Simulation summary

Formula & Symmetry & Case & Functional & Remark & Theoretical E$_{g}$ (direct) [eV] & measured \\
\hline
GeBiSbTe4 & R3m & -0.8% biaxial strain in the (0001) plane & DFT (LDA) & doubtful: the gap is so narrow that the bands may be crossed or inverted & 0.118 & unstrained GeBiSbTe4 (trigonal, R-3m): band gap = 0.2 eV \\
orthorhombic BaCaTi$_{2}$O$_{6}$ & Pmm2 & uniaxial strain ε = +4.5% along [010] & GW (G0W0@PBE) & - & 3.721 & - \\
hexagonal La2O2S & P-3m1 & -1.2% biaxial strain in the (10-10) plane & DFT-PBEsol & - & 3.216 & - \\
trigonal MgGeN$_{2}$ (magnesium germanium nitride) & P3m1 & at a pressure of 8 GPa & WC & - & 0.392 & MgGeN2 (Pna21): band gap = 4.28 eV (film, optical transmittance) \\
monoclinic WMoO$_{6}$ & P2$_{1}$ & (001) biaxial strain, ε = +0.8% & DFT-PBEsol & - & 1.198 & - \\
trigonal GeBiSb$_{3}$Te$_{7}$ & P3m1 & - & DFT (LDA) & doubtful: the gap is so narrow that the bands may be crossed or inverted & 0.141 & - \\
ferroelectric lithium tantalate & - & (0001) biaxial strain, ε = -4.5% & DFT-PBEsol & - & 3.775 & unstrained LiTaO3 (R3c): smallest direct gap = 4.9 eV (298 K) \\
spinel cobalt rhodite & - & +2% biaxial (001) strain at constant perpendicular cell length & mBJ & - & 2.454 & - \\
delafossite ScCuO2 & R-3m & at 1.5 GPa & DFT (LDA) & - & 2.165 & ScCuO2 (3-layer polytype, R-3m) at ambient pressure: optical gap = 3.88 eV (powder, UV-vis absorption spectra) \\
orthorhombic Na$_{2}$MgSe$_{2}$ & Ibam & uniaxial strain ε = -1.2% along [001] & PBE0 & - & 3.811 & - \\
orthorhombic AlBN$_{2}$ & Amm2 & at a pressure of 0.5 GPa & DFT-HSE06 & - & 4.019 & - \\
rock-salt LiCl & Fm-3m & +3% biaxial strain in the (111) plane & DFT-r2SCAN & - & 6.928 & unstrained LiCl (Fm-3m): band gap = 9.4 eV \\
tetragonal BaMn$_{2}$Bi$_{2}$ & I4/mmm & +3.6% biaxial (100) strain at constant perpendicular cell length & DFT (LDA) & - & 0.260 & - \\
orthorhombic GeSc$_{2}$SeTe$_{3}$ & Imm2 & uniaxial strain ε = -0.75% along [001] & DFT-PBE & doubtful: the gap is so narrow that the bands may be crossed or inverted & 0.172 & - \\
Hg4CdSeTe4 & R3m & - & PBEsol0 & - & 0.477 & - \\
tetragonal YTaO$_{4}$ (yttrium tantalate) & I$\bar{4}$m2 & - & RPBE & - & 3.172 & YTaO4 (C2/c): band gap = 5.0 eV (transmittance) \\
orthorhombic W$_{2}$MoO$_{9}$ & Cmmm & (010) biaxial strain, ε = -1% & HSE06@PBE & - & 2.573 & - \\
orthorhombic InGaTe$_{2}$ & I222 & - & PBE0@PBE & doubtful: the step to a band edge, which was taken from another method's bands, may not hold here & 1.101 & - \\
h-boron nitride & - & uniaxial strain ε = -1.6% along [1$\bar{1}$00] & rev-vdW-DF2 & doubtful: the k-points may have missed a band edge, or a crossing of bands & 3.564 & BN (hexagonal (layered), P63/mmc): smallest direct gap = 6.42 eV (film, 300 K, photocurrent excitation spectroscopy) \\
rhombohedral Zn$_{2}$AsI & R3m & at a pressure of 2 GPa & HSE06@PBE & - & 1.193 & - \\
alpha-hafnium nitride bromide & - & at a pressure of 8 GPa & PBE+D3(BJ) & - & 2.087 & - \\
SrTiO3 & R3m & - & r2SCANh & - & 3.829 & SrTiO3 (cubic perovskite, Pm-3m): smallest direct gap = 3.77 eV (single crystal, 300 K, spectroscopic ellipsometry) \\
layered lithium niobite & - & (11$\bar{2}$0) biaxial strain, ε = -1% & HSE06@PBE & - & 2.325 & - \\
In4Al4NP7 & Cm & - & DFT-PBE & doubtful: the gap is so narrow that the bands may be crossed or inverted & 0.020 & - \\
ZnTe (zinc telluride) & - & (001) biaxial strain, ε = +1% & DFT-PBEsol & - & 1.183 & unstrained ZnTe (F-43m): band gap = 2.39 eV (2 K) \\
cubic RbSrLaTeO$_{6}$ & F$\bar{4}$3m & (111) biaxial strain, ε = +1.6% & HSE06@PBE & doubtful: the cells may differ in a second way, such as a distortion that only some of them made, so their differences needn't come from the stated change & 4.750 & - \\
rhombohedral GaAl$_{3}$O$_{6}$ & R3 & - & PBE0@PBE & - & 7.098 & GaAl3O6 (alloy, R-3c): band gap = 7.88 eV (film, XPS energy-loss onset) \\
monoclinic HfGeSi$_{2}$O$_{8}$ & P2 & - & HSE06@PBE & - & 5.633 & - \\
orthorhombic LiC & Immm & (001) biaxial strain, ε = -2.4% & HSE06@PBE & - & 4.325 & - \\
monoclinic Al$_{5}$PAs$_{4}$ & Cm & lattice parameters set to Ga$_{5}$PAs$_{4}$ values & r2SCAN+D4 & - & 2.283 & - \\
beta-germanium(IV) nitride & - & P63/m before relaxation & HSE06@PBE & - & 3.307 & - \\
tetragonal ScSbO$_{4}$ & I4$_{1}$/amd & lattice parameters set to ScPO$_{4}$ values & DFT-r2SCAN & - & 3.226 & - \\